Simulation summary

PBE gives PtPdSi₂ (space group No. 11) an average DOS within approximately ±0.2 eV of the Fermi level of 0.237 states/eV per atom. PBEsol gives ThSi₂ (space group No. 225) an average DOS within approximately ±0.2 eV of the Fermi level of 0.749 states/eV per atom and an energy relative to the I41/amd phase of 883.1 meV atom⁻¹. LDA predicts that GeSi₂N₄ (space group No. 6) ((100) in-plane biaxial strain of -3.6%, no out-of-plane cell relaxation) has a mean distance to the closest neighbouring atom of 1.704 Å, a minimum first-shell coordination distance d_min of Si of 1.683 Å and a longest Si bond length in the first coordination shell of 1.721 Å. r2SCAN gives Sr₂ZrSnO₆ (space group No. 87) an a-axis length of 5.742 Å, a c-axis lattice parameter of 8.277 Å, a crystal density of 5.855 g cm⁻³, a mean distance to the closest neighbouring atom of 2.174 Å, a minimum first-shell coordination distance d_min of O of 2.058 Å and a longest O bond length in the first coordination shell of 2.086 Å. PBE predicts that In3BP2As2 (space group R3m) has a crystal density of 4.879 g cm⁻³, a mean distance to the closest neighbouring atom of 2.385 Å, an a-axis length of 4.070 Å, a c-axis lattice parameter of 40.35 Å and an average nearest-neighbor distance at the 4-coordinate B site of 2.312 Å. r2SCAN gives an isolated sheet of GaSe (biaxially strained in plane by +1%) an electron affinity χ of 3.8 eV. PBE+D3(BJ) gives AlBAs₂ (space group No. 187) a crystal density of 3.711 g cm⁻³, a mean distance to the closest neighbouring atom of 2.190 Å, an a-axis length of 3.794 Å, a c-axis lattice parameter of 6.735 Å and an average nearest-neighbor distance at the 3-coordinate As site of 2.190 Å. PBEsol gives InGaAsSb (space group Pmm2) (+1.5% biaxial strain in the (001) plane) a mean atomic volume of 29 Å3/atom. MS2 predicts that BaPbZr₂O₆ (space group No. 63) (remark: doubtful: it includes the strain energy of another functional's geometry) has a formation energy per atom of -3.1 eV/atom. PET-OMAD-S (machine-learned potential) gives Sn₂HfGeN₄ (space group No. 8) a formation energy per atom of -0.4 eV/atom. PBE gives matlockite-type PbFI (remark: without LO-TO splitting) a highest Γ-point phonon frequency of 269 1/cm. PBEsol predicts that ZnO has a mean atomic volume of 12 Å3/atom. Experiment gives ZnO (P63mc) a volume of 11.80 Å³/atom (diffraction). PBE gives SnSi₃Ge₄ (space group No. 38) (at a pressure of 1 GPa) a longest Ge bond length in the first coordination shell of 2.598 Å and a (V − V0)/V0 of -1.531 %. LDA predicts that MnFePt₆ (space group No. 123) (in the unit cell of MnFeNi₆) has an average DOS within approximately ±0.2 eV of the Fermi level of 1.117 states/eV per atom and a largest on-site spin moment of 0.000 μB. vdW-DF-cx gives Sc₂Ge₂Te₅ (space group No. 164) a hole effective mass (harmonic mean over directions) of 0.761 mₑ. PBE gives VW₃S₄Se₄ (space group No. 156) (remark: doubtful: it includes the strain energy of another functional's geometry) a formation energy per atom of -0.7 eV/atom.